Computed values

Within PET-OMat-S (machine-learned potential), monoclinic Ba₄Y₂ScInSe₁₀ (Cm) is found to have an average volume per atom of 31 A^3/atom.
hexagonal GeSi₃ (P6̄m2) was studied in PBEsol, where its lowest q = 0 optical phonon frequency ν_opt (minus sign if imaginary) equals 64.64 cm⁻¹.
hexagonal diamond Si (P63/mmc) was studied in PBEsol (remark: doubtful: the gap is so narrow that the bands may be inverted), where its conduction-band effective mass equals 0.27 m_0. Measurements on Si (Fd-3m) find an electron mass of 0.26 mₑ (a conductivity mass).
trigonal TiSSe (P3̄m1) (pressurized to 2 GPa) was studied in rev-vdW-DF2, where its density of states within about 0.2 eV of the Fermi energy equals 0.278 states/eV per atom, its arithmetic mean of the Voigt and Reuss shear moduli equals 37.00 GPa, its Hill-averaged Young's modulus equals 90.72 GPa, its stiffness matrix element C11 equals 140.7 GPa, its stiffness matrix element C12 equals 32.13 GPa and its stiffness matrix element C13 equals 22.98 GPa.
Within LDA, tetragonal BaPbSn₂O₆ (P4/mmm) is found to have an average volume per atom of 13 A^3/atom.
Within PBE, trigonal Al₃PAsSb (P3m1) is found to have an average volume per atom of 25 A^3/atom.
Within rigid-ion Morse (force field), rutile SnO2 (P42/mnm) (-1.2% biaxial strain in the (110) plane) (remark: without LO-TO splitting) is found to have a highest-frequency Γ mode without LO–TO splitting of 882 cm⁻¹. Experimentally, unstrained SnO2 (rutile, P42/mnm) has a highest zone-centre phonon of 777 cm⁻¹ (single crystal, B2g mode).
rhombohedral HfWCN (R3m) was studied in PBE, where its average volume per atom equals 11 A^3/atom.
Within PBE, Al2NbC3 (Immm) is found to have a density of states within about 0.2 eV of the Fermi energy of 0.459 states/eV per atom.
zinc-blende GaP (F-43m) was studied in GFN1-xTB (tight binding), where its hardness (Vickers, empirical estimate) equals 5.999 GPa, its longitudinal sound velocity vl (polycrystalline) equals 5.720 km/s, its transverse wave speed cT in a polycrystalline solid equals 3.272 km/s and its ΘD (elastic) equals 383.2 K. In experiments on it, the Knoop hardness is 8.34 GPa, the longitudinal speed of sound is 6.32 km/s (298 K), the transverse speed of sound is 3.75 km/s and the Debye temperature is 450 K (zincblende, 0 K).
Within PBE, trigonal In₂ScAlO₄ (P3̄m1) (remark: without LO-TO splitting) is found to have a highest-frequency Γ mode without LO–TO splitting of 603 cm⁻¹.
Within PBEsol, rhombohedral LiLa₂FeO₆ (R3̄) (biaxially strained by -1.2% in the (0001) plane) is found to have an average volume per atom of 11 A^3/atom.
Mn2GaAlPb2 (P4mm) was studied in LDA (remark: doubtful: the result may owe much to the strain of another method's geometry), where its density of states within about 0.2 eV of the Fermi energy equals 0.785 states/eV per atom, its spin polarization near the Fermi level equals -18.77 % and its maximum atom-resolved spin moment equals 2.891 Bohr magnetons.
InGa3P4 (R3m) (+1.6% biaxial strain in the (11-20) plane) was studied in PBEsol, where its a equals 3.958 Å, its lattice constant c equals 39.17 Å, its crystal density equals 4.253 g cm⁻³, its average distance from each atom to its closest neighbor equals 2.394 Å, its minimum first-shell coordination distance d_min of P equals 2.369 Å and its largest P–ligand distance in the first coordination shell equals 2.567 Å.
Within PBEsol, tetragonal MnCo₇ (P4/mmm) (biaxially strained by -2.4% in the (001) plane) is found to have a density of states within about 0.2 eV of the Fermi energy of 1.469 states/eV per atom, a spin polarization near the Fermi level of -12.60 %, a maximum atom-resolved spin moment of 1.682 Bohr magnetons and a direction-averaged in-plane stress σip (positive for tension) of -8.121 GPa.
Within PBEsol, anti-NiAs-type NbN (biaxially strained by -3% in the (101̄0) plane) is found to have an average volume per atom of 10 A^3/atom. As measured, unstrained NbN (P63/mmc) has a volume of 10.55 Å³/atom (diffraction).
Within PBEsol, monoclinic Hf₂PtNiSi₂ (P2₁/m) (with the lattice vectors of Ti₂PtNiSi₂) is found to have a density of states within about 0.4 eV of the Fermi energy of 0.318 states/eV per atom.
Within MS2, LiVF3 (R-3) is found to have a maximum atom-resolved spin moment of 2.411 Bohr magnetons.
cubic LaN (Fm3̄m) (with the lattice vectors of LaO) was studied in PBEsol, where its compression modulus equals 175 GPa. As measured, LaN (rocksalt (B1), Fm-3m) has a bulk modulus of 135 GPa (powder, 300 K, high-pressure XRD).
An ultrathin sheet of GeSSe was studied in CHGNet 0.3.0 (machine-learned potential), where its lowest q = 0 optical phonon frequency ν_opt (minus sign if imaginary) equals 111.7 cm⁻¹.
TiSnPt2S8 (C2/m) was studied in PBE, where its formation energy from the elements equals -0.5 eV/atom.
Within HSE06@PBE, orthorhombic Ga₂B₂N₃As (Pmm2) (pressurized to 2 GPa) is found to have a theoretical bandgap of 1.9 eV.
Within PET-OMAD-S (machine-learned potential), YInN2 (P21/m) is found to have a formation energy from the elements of -0.9 eV/atom.
PdCdIn8 (C222) was studied in PBEsol, where its crystal density equals 7.700 g cm⁻³, its average distance from each atom to its closest neighbor equals 2.771 Å, its a equals 6.749 Å, its lattice constant b equals 11.25 Å, its lattice constant c equals 6.462 Å and its mean distance between the palladium site and the 8 closest atoms equals 2.755 Å.
Within r2SCAN, orthorhombic IrCu₃ (Cmmm) (pressurized to 4 GPa) is found to have a largest Ir–ligand distance in the first coordination shell of 2.669 Å and a volume change of -1.922 %.
Within PBE, L12 Pt₃Zn (Pm3̄m) is found to have a compression modulus of 214 GPa.
Within rSCAN, hexagonal NbMoN₂ (P6̄) is found to have a density of states within about 0.4 eV of the Fermi energy of 0.495 states/eV per atom.
tetragonal CrReS₆ (P4/m) (pressurized to 5 GPa) was studied in PBE, where its average volume per atom equals 19 A^3/atom.
hexagonal Cu₄Zn (P6̄m2) (+5.4% [0001]/[112̄0] shear strain) was studied in PBE, where its density of states within about 0.2 eV of the Fermi energy equals 0.298 states/eV per atom, its energy relative to the unstrained structure equals 2.981 meV atom⁻¹ and its shearing stress equals 1.719 GPa.
Ru6Ge2Si (P-6) (-0.5% biaxial strain in the (0001) plane) was studied in PBEsol, where its a equals 6.106 Å, its lattice constant c equals 3.836 Å, its crystal density equals 10.45 g cm⁻³, its average distance from each atom to its closest neighbor equals 2.394 Å, its minimum first-shell coordination distance d_min of Ru equals 2.304 Å and its largest Ru–ligand distance in the first coordination shell equals 2.985 Å.
tetragonal K₂TaNbO₆ (P4/mmm) (pressurized to 4 GPa) was studied in PBEsol (remark: without LO-TO splitting), where its highest-frequency Γ mode without LO–TO splitting equals 849 cm⁻¹.
Within PBEsol, cubic CaS (Fm3̄m) (with the lattice vectors of CaSe) is found to have a harmonic average of the effective mass of holes over crystal directions of 0.527 m_0.